Calculated properties

1. CsAu3S2 (P-3m1): hybrid DFT (HSE06) theoretical minimum direct energy gap 2.75 eV
2. TiGe2N4 (P-3m1): hybrid DFT (HSE06) theoretical minimum direct energy gap 2.78 eV
3. lanthanum fluoride selenide (P63/mmc): hybrid DFT (HSE06) theoretical minimum direct energy gap 2.63 eV; vs measured: band gap = 2.81 eV (powder, diffuse reflectance)
4. InGaS3 (Cc): hybrid DFT (HSE06) theoretical minimum direct energy gap 3.12 eV; vs measured: InGaS3 (P61): band gap = 2.73 eV (imaging spectroscopic ellipsometry)
5. TlBaOBr (C2/m): rev-vdW-DF2 theoretical minimum direct energy gap 1.98 eV
6. Ca3AlP3 (Cmce): DFT (r2SCAN) theoretical minimum direct energy gap 1.48 eV
7. Ba2NiCoO6 (C2/m): r2SCAN+U theoretical minimum direct energy gap 1.43 eV
8. thorium nitride fluoride (R-3m): hybrid DFT (HSE06) theoretical minimum direct energy gap 3.29 eV; vs measured: band gap = 3.0 eV (approximate experimental value)
9. CdTaF7 (Imma): hybrid DFT (HSE06) theoretical minimum direct energy gap 6.75 eV
10. CsPaO3 (C2/m): r2SCAN+rVV10 theoretical minimum direct energy gap 3.43 eV
11. lead nickelate (R3c): r2SCAN+U theoretical minimum direct energy gap 0.52 eV
12. LiLuO2 (R-3m): hybrid DFT (HSE06) theoretical minimum direct energy gap 6.30 eV
13. calcium magnesium nitride (P-3m1): DFT (r2SCAN) theoretical minimum direct energy gap 2.77 eV; vs measured: band gap = 3.2 eV (trigonal P-3m1, powder, 300 K, diffuse reflectance)
14. CuThON (R3m): hybrid DFT (HSE06) theoretical minimum direct energy gap 3.21 eV
15. BSe (R-3m): hybrid DFT (HSE06) theoretical minimum direct energy gap 3.94 eV
16. NaN3 (Cmce): hybrid DFT (HSE06) theoretical minimum direct energy gap 5.36 eV